Computed values

CsNO2 (cesium nitrite) (Amm2)
functional: r2SCAN
theoretical Eg^dir: 2.923 eV

Ga3 In1 P1 Sb3 (Pmm2)
functional: PET-MAD-S 1.6 (machine-learned potential)
highest Γ-point phonon frequency of the simulation cell: 321.9 1/cm

Al1 N2 Sc1 (R-3m)
functional: optB88-vdW
volume per atom: 9.9 A^3/atom

Al1 Cr2 N3 Y6 (C2/m)
functional: PET-OMat-S (machine-learned potential)
remark: not the ground state
B0: 72 GPa

Ag2 Ga1 Ge1 In1 O6 (C2)
functional: optB86b-vdW
remark: doubtful: it includes the strain energy of another functional's geometry
mixing energy relative to Ag2In2GeO6 and Ag2Ga2GeO6 in the C2/m structure: 12.60 meV atom⁻¹

N1 Nb1 O2 Sr1 (P4mm)
functional: PBEsol
elastic stiffness coefficient c33: 85.14 GPa
elastic stiffness coefficient c44: 70.92 GPa
Poisson's ratio (Hill): 0.262
longitudinal acoustic velocity (polycrystalline average): 5.960 km/s
shear sound speed (polycrystalline): 3.386 km/s
elastic Debye temperature θD: 470.0 K

Al4 In1 P5 (I-4)
functional: PBEsol
static εr: 11.1

Hf1 N4 Ti1 Zr2 (Pmm2)
functional: PET-OMat-S (machine-learned potential)
B0: 242 GPa

Al3 Rh1 (P63/mmc)
functional: HSE06
remark: without LO-TO splitting
highest Γ-point phonon frequency: 397 1/cm

chalcopyrite ZnSiSb2
functional: r2SCAN+D3(BJ)-ATM
remark: doubtful
CBM effective mass: 0.16 m0

Ca2Ag (I4/mcm)
functional: PBEsol
remark: without LO-TO splitting
highest Γ-point phonon frequency: 178 1/cm

Br3 In1 Mg1 (Pm-3m)
functional: rev-vdW-DF2
volume per atom: 29.4 A^3/atom
expt.: Br3 In1 Mg1 (Pnma): volume = 28.69 Å³/atom (diffraction)

Ga1 In1 (P-6m2)
functional: PBEsol
average DOS within approximately ±0.2 eV of the Fermi level: 0.443 states/eV per atom
⟨vF⟩: 13.78 10⁵ m/s
polycrystalline shear modulus in the Voigt-Reuss-Hill approximation: 2.53 GPa
E_Hill: 7.46 GPa
elastic stiffness coefficient c11: 48.51 GPa
elastic stiffness coefficient c12: 46.43 GPa

L10 CoPt (P4/mmm), +1.2% uniaxial strain along [110]
functional: PBEsol
average DOS within approximately ±0.2 eV of the Fermi level: 1.114 states/eV per atom
⟨vF⟩: 3.896 10⁵ m/s
spin polarization P close to the Fermi level: -61.94 %
maximum atom-resolved spin moment: 1.873 Bohr magnetons
elastic strain energy: 1.384 meV atom⁻¹
uniaxial stress (tension positive): 2.782 GPa
expt.: CoPt (P4/mmm): ordered moment = 1.7 μB (for Co, on a powder)

Hg4 Mg1 Te5 (R3m)
functional: r2SCAN+D4
volume per atom: 34.7 A^3/atom

Gd5 In1 (P4/mmm)
functional: PBEsol
B0: 40 GPa